Relaxed structures from a DFT study of interstitial Pt in GaN (P63mc)

They can include metastable forms and reference structures, such as a clean host or a free molecule. Learned potentials proposed many of the starting structures, and made any amorphous part.

A periodic cell (Ga36N36Pt, charge +2), relaxed in r2SCAN with forces of up to 0.28 eV/Å left:
73
Lattice="9.5516 0 0 4.7758 8.2719 0 0 0 10.3689" pbc="T T T"
Ga 3.18 1.845 0.028
Ga 6.336 1.875 0.018
Ga 9.504 1.859 0.031
Ga 4.784 4.625 0.03
Ga 7.987 4.586 0.003
Ga 11.149 4.611 0.021
Ga 12.708 7.416 0.028
Pt 5.862 7.669 0.853
N 9.51 7.375 1.946
N 3.147 1.873 1.972
N 6.33 1.872 1.957
N 9.505 1.899 1.994
N 4.741 4.632 1.973
N 7.933 4.636 1.954
N 11.122 4.622 1.961
N 12.671 7.387 1.987
Ga 4.746 0.949 2.589
Ga 7.91 0.962 2.618
Ga 3.156 3.707 2.606
Ga 6.338 3.705 2.592
Ga 9.529 3.73 2.595
Ga 11.097 6.45 2.593
N 6.364 7.362 2.648
Ga 8.029 6.405 2.693
Ga 1.557 1.127 2.758
Ga 4.592 6.384 2.752
N 4.764 0.955 4.533
N 6.346 3.695 4.536
N 9.563 3.691 4.533
N 11.154 6.443 4.533
N 7.937 0.95 4.561
N 3.174 3.7 4.558
N 1.586 0.989 4.684
N 4.73 6.431 4.681
N 8.022 6.416 4.667
Ga 6.383 7.361 5.071
Ga 3.212 1.886 5.216
Ga 6.346 1.867 5.196
Ga 9.501 1.885 5.204
Ga 7.959 4.542 5.152
Ga 4.764 4.575 5.215
Ga 11.136 4.618 5.197
Ga 9.614 7.407 5.154
Ga 12.688 7.4 5.206
N 6.341 1.862 7.15
N 9.505 1.855 7.143
N 7.968 4.484 7.082
N 9.654 7.414 7.084
N 12.71 7.403 7.147
N 3.194 1.868 7.169
N 4.767 4.588 7.17
N 11.136 4.612 7.157
N 6.424 7.329 7.21
Ga 8.209 6.295 7.47
Ga 1.561 1.016 7.628
Ga 4.691 6.428 7.635
Ga 4.777 0.937 7.802
Ga 7.92 0.955 7.803
Ga 3.17 3.697 7.816
Ga 6.362 3.679 7.803
Ga 9.564 3.669 7.812
Ga 11.166 6.445 7.811
Ga 6.694 7.197 9.18
N 8.25 6.278 9.476
N 1.567 0.892 9.683
N 4.756 0.925 9.749
N 7.925 0.961 9.746
N 6.368 3.719 9.749
N 9.581 3.658 9.75
N 4.8 6.507 9.696
N 3.191 3.691 9.759
N 11.193 6.444 9.751
Ga 9.589 7.357 10.366

A periodic cell (Ga36N36Pt, charge +1, atomic moments summing to 0.9 μB), relaxed in r2SCAN with forces of up to 0.23 eV/Å left:
73
Lattice="9.5516 0 0 4.7758 8.2719 0 0 0 10.3689" pbc="T T T"
Ga 3.17 1.816 0.004
Ga 6.384 1.817 0
Ga 4.777 4.556 0.003
Ga 6.352 7.32 0.017
Ga 9.559 7.341 0.006
Ga 12.77 7.338 0.008
Pt 9.648 1.198 0.916
N 6.375 1.783 1.949
N 4.781 4.539 1.943
N 7.978 4.54 1.936
N 11.136 4.536 1.932
N 9.56 7.307 1.949
N 3.206 1.781 1.957
N 6.404 7.262 1.993
N 12.721 7.271 1.974
Ga 4.79 0.868 2.585
Ga 3.189 3.625 2.573
Ga 6.375 3.627 2.572
Ga 4.783 6.369 2.596
Ga 7.992 6.369 2.586
Ga 11.131 6.371 2.578
Ga 1.747 0.795 2.748
Ga 7.845 0.8 2.717
N 9.547 1.831 2.741
Ga 9.555 3.726 2.677
N 4.781 0.882 4.535
N 3.199 3.641 4.52
N 6.366 3.642 4.518
N 4.784 6.391 4.542
N 7.974 6.419 4.526
N 11.144 6.418 4.519
N 1.66 0.857 4.685
N 7.903 0.855 4.671
N 9.558 3.734 4.664
Ga 9.554 1.823 5.013
Ga 3.234 1.827 5.201
Ga 6.328 1.828 5.192
Ga 4.782 4.558 5.178
Ga 7.911 4.606 5.151
Ga 11.204 4.606 5.152
Ga 6.379 7.274 5.195
Ga 9.561 7.323 5.187
Ga 12.739 7.272 5.187
N 3.21 1.829 7.142
N 6.324 1.835 7.133
N 4.774 4.559 7.131
N 7.872 4.636 7.08
N 11.227 4.631 7.082
N 6.356 7.29 7.129
N 9.554 7.327 7.146
N 12.749 7.282 7.122
N 9.54 1.871 7.2
Ga 9.55 3.892 7.488
Ga 1.652 0.845 7.62
Ga 7.875 0.836 7.597
Ga 4.771 0.891 7.804
Ga 3.193 3.658 7.787
Ga 6.355 3.66 7.785
Ga 4.777 6.382 7.787
Ga 7.952 6.432 7.803
Ga 11.153 6.428 7.805
Ga 9.504 2.107 9.23
N 9.549 3.944 9.479
N 1.598 0.894 9.621
N 7.938 0.895 9.601
N 4.777 0.907 9.745
N 3.175 3.65 9.734
N 6.384 3.652 9.732
N 4.782 6.388 9.73
N 7.95 6.451 9.741
N 11.169 6.451 9.745
Ga 11.149 4.6 10.348
Ga 7.958 4.605 10.352
